DFT results

| Compound | Symmetry | Case | Theory | Remark | Calculated E_g^dir [eV] | observed |
|---|---|---|---|---|---|---|
| PbSn₃O₄ | - | two-dimensional crystal, ε_xx = +2.4%, other strain components zero, x ∥ shortest lattice vector | HSE06@PBE | - | 3.590 | - |
| CaGeCl4 | P4/nmm | - | HSE06 | - | 4.313 | - |
| tetragonal CdF₂ (cadmium fluoride) | P4₂/mnm, tetragonal | - | HSE06 | - | 4.942 | CdF2 (Fm-3m): smallest direct gap = 8.4 eV |
| trigonal ordered W₀.₅Mo₀.₅S₀.₅Te₁.₅ | P3m1, trigonal | - | LDA | - | 0.641 | - |
| α-cristobalite gallium phosphate | - | - | B3LYP | - | 6.751 | GaPO4 (P3121): band gap = 7.1 eV |
| rhombohedral Li₂TaAsO₆ | R3, rhombohedral | (0001) plane strained biaxially by -1.2% | HSE06@PBE | - | 4.877 | - |
| 2H-MoTe2 | P63/mmc | +2.4% uniaxial strain along [1-100] | r²SCAN+rVV10 | - | 1.015 | MoTe2 (P63/mmc): smallest direct gap = 1.06 eV (roughly, as the A exciton's energy, at an unstated temperature, by spectroscopic ellipsometry, on exfoliated multilayer flakes) |
| beta-sodium disulfide | - | external pressure of 2 GPa | PBE | - | 1.312 | - |
| tetragonal PbGeTi₂O₆ | I4mm, tetragonal | - | r2SCAN | - | 2.902 | - |
| tetragonal Ga₂AlPAs₂ | I4̄m2, tetragonal | +1.5% uniaxial strain parallel to [100] | PBE0@PBE | - | 2.628 | - |
| monoclinic ordered Sn₀.₅Si₀.₅O₂ | P2, monoclinic | (100) plane strained biaxially by +1.2% | HSE06@PBE | - | 3.990 | - |
| triclinic Al₂Ge₄O₁₁ | P1̄, triclinic | -0.5% uniaxial strain parallel to [010] | HSE06@PBE | - | 4.203 | - |
| cubic perovskite lanthanum aluminate | - | +2.25% shear deformation between [110] and [001] | PBEsol+SOC | - | 3.366 | unstrained LaAlO3 (perovskite, R-3c): band gap = 5.6 eV |
| SnPtS₂Se₂ | - | two-dimensional crystal, uniaxially strained in-plane by +1%, normal to a shortest lattice vector | PBE0@PBE | - | 2.661 | - |
| cubic CaMgFeH₆ | F4̄3m, cubic | - | HSEsol | - | 3.925 | - |
| monoclinic Cd₅ZnS₅Se | P2, monoclinic | uniaxially strained by +3% along [001], zero transverse strain | r2SCAN | - | 1.415 | - |
| rhombohedral GaScAl₂O₆ | R3, rhombohedral | (112̄0) plane strained biaxially by +1.6% | PBEsol | - | 4.144 | - |
| trigonal ordered Cd₀.₅Zn₀.₅S₀.₅Se₀.₅ | P3m1, trigonal | at the lattice parameters of HgZnSSe | HSE06 | - | 1.665 | Cd0.5Zn0.5S0.5Se0.5 (wurtzite, P63mc): band gap = 2.43 eV (film, 300 K, optical transmission) |
| InGaAl2O6 | R3 | - | HSE06@PBE | - | 4.765 | - |
| orthorhombic AgCuSe (copper silver selenide) | Cmcm, orthorhombic | +5.4% shear deformation between [001] and [100] | PBEsol0 | - | 1.305 | - |
| hexagonal TiSiC₂ | P6₃mc, hexagonal | - | HSE06 | - | 1.869 | - |
| otavite (cadmium carbonate) | R3̄c, rhombohedral | - | optB88-vdW | - | 3.679 | - |
| Pb2SeS | P4/mmm | - | PBEsol | doubtful: the gap is so narrow that the bands may be crossed or inverted | 0.065 | PbS0.5Se0.5 (alloy, Fm-3m): band gap = 0.33 eV (300 K) |
| BaB2ZrO6 | R-3 | -1% biaxial strain in the (0001) plane | PBEsol | - | 4.517 | - |
| trigonal ordered Mg₀.₁₂₅Zn₀.₈₇₅S₀.₇₅Se₀.₂₅ | P3m1, trigonal | (0001) plane strained biaxially by -1.5% | HSE06 | - | 2.743 | - |
| tetragonal ordered Ge₀.₅Sn₀.₅S | P4mm, tetragonal | external pressure of 2 GPa | PBE | doubtful: the gap is so narrow that the bands may be crossed or inverted | 0.395 | - |
| rhombohedral LiF₂H | R3̄m, rhombohedral | (0001) plane strained biaxially by -1% | PBE0@PBE | - | 11.23 | - |
| half-Heusler TiPtGe | F4̄3m, cubic | (111) plane strained biaxially by -0.5% | HSE06 | - | 2.583 | - |
| WSe₂ (tungsten diselenide) | - | two-dimensional crystal, at the lattice parameters of WS₂ | PBE | - | 2.167 | - |
| orthorhombic BaSrTiPbO₆ | Pmm2, orthorhombic | (001) plane strained biaxially by +2.4% | TPSS | - | 1.571 | - |
| monoclinic Si₃CO₈ | C2, monoclinic | (001) plane strained biaxially by +1.5% | PBEsol | - | 5.751 | - |
| MgSiP2 | I-42d | on the lattice of MgSiAs2 | AM05 | - | 1.508 | unstrained MgSiP2 (chalcopyrite, I-42d): band gap = 2.03 eV |